DFT results

ZnCdMgO3 [#8], [001] axis strained by +3%, remaining dimensions unchanged by HSE06@PBE -> calculated bandgap 2.33 eV
rocksalt rubidium bromide [#225], uniaxial strain ∥ [001]: -1% by GW (G₀W₀@PBE) -> calculated bandgap 6.78 eV [lab value: unstrained RbBr (Fm-3m): band gap 7.2 eV]
Au7InO4 [#12] by r2SCAN meta-GGA -> calculated bandgap 0.55 eV
Ga3Tl3Se5Te [#8] by PBE+D3(BJ) (remark: doubtful: the gap is so narrow that the bands may be crossed or inverted) -> calculated bandgap 0.04 eV
zinc-blende GaP [F-43m] by PBE0 -> calculated bandgap 3.03 eV [lab value: band gap 2.25 eV (p-type)]
Ti2SrPbO6 [#99], in the unit cell of BaSrTi2O6 by DFT (PBEsol) -> calculated bandgap 1.81 eV [lab value: Pb0.5Sr0.5TiO3 (alloy): optical gap 3.55 eV (film)]
WTe2, sheet, +0.5% biaxial strain in its plane by optB86b-vdW -> calculated bandgap 1.08 eV
Al3PAs2 [#119] by GW (G₀W₀@PBE) -> calculated bandgap 2.13 eV
TaFeSe4, two-dimensional structure by vdW-DF -> calculated bandgap 0.00 eV
GeSi2O6 [C2], +1.5% uniaxial strain along [010] by HSE06@PBE -> calculated bandgap 6.47 eV
YLaTe6 [#38], (001)-plane biaxial strain: +0.8% by PBE+D3(BJ) -> calculated bandgap 0.00 eV
BiCuCs2I6 [#123] by DFT (PBEsol) -> calculated bandgap 0.00 eV
TaMoSe4, sheet, -1.2% biaxial strain in its plane by DFT (PBE) -> calculated bandgap 0.00 eV
K2ClF [P4/mmm] by r2SCANh -> calculated bandgap 6.54 eV
Ba2TiPbO6 [Fm-3m] by optB88-vdW -> calculated bandgap 0.97 eV
Al2SeS, two-dimensional structure by DFT (PBE) -> calculated bandgap 2.04 eV